First-principles data

Ga2ScLa [P4/mmm] | r²SCAN | V/N: 22.5 Å^3/atom
AgPS [Pnma], under biaxial strain of +1.2% in the (001) plane | r²SCAN | V/N: 21.0 Å^3/atom
ordered AlTe0.5S0.5 [C2/m] | rev-vdW-DF2 | V/N: 26.8 Å^3/atom
ordered Rb0.75K0.25NaS [I4mm] | MACE-MPA-0 (machine-learned potential) | V/N: 28.0 Å^3/atom
InIrZrMg [F-43m], under uniaxial strain of +1.5% in the [110] direction | PBEsol | V/N: 17.7 Å^3/atom
ordered Ti0.5Hf0.5SSe [P-3m1], under 6 GPa pressure | r²SCAN+D3(BJ)+SOC | V/N: 19.7 Å^3/atom
CsPbO6I [P312], at 20 GPa | CHGNet 0.3.0 (machine-learned potential) | V/N: 14.3 Å^3/atom
spinel Mg2SiO4 | AM05 | V/N: 9.6 Å^3/atom [expt.: volume 9.36 Å³/atom (diffraction)]
AuPtY2 [P4/mmm] | WC | V/N: 21.5 Å^3/atom
rock-salt SrS [Fm-3m], +1.6% uniaxial strain along [111] | PBEsol | V/N: 26.8 Å^3/atom [expt.: unstrained SrS (Fm-3m): volume 27.27 Å³/atom (diffraction)]
Ga3Rh2Pd [P4/mmm] | r²SCAN | V/N: 13.9 Å^3/atom
GeTeSe [P3m1] | r²SCAN | V/N: 24.5 Å^3/atom
InAsS [P2_1/m], under uniaxial strain of +0.8% in the [100] direction | r²SCAN+SOC | V/N: 22.3 Å^3/atom
ZnBe3Se4 [P-43m], under 2.5 GPa pressure | GFN1-xTB (tight binding) | V/N: 18.1 Å^3/atom
CuTaGe2 [P4/mmm] | r²SCAN | V/N: 15.2 Å^3/atom
BAl2InN3P [Amm2] | r²SCAN | V/N: 12.3 Å^3/atom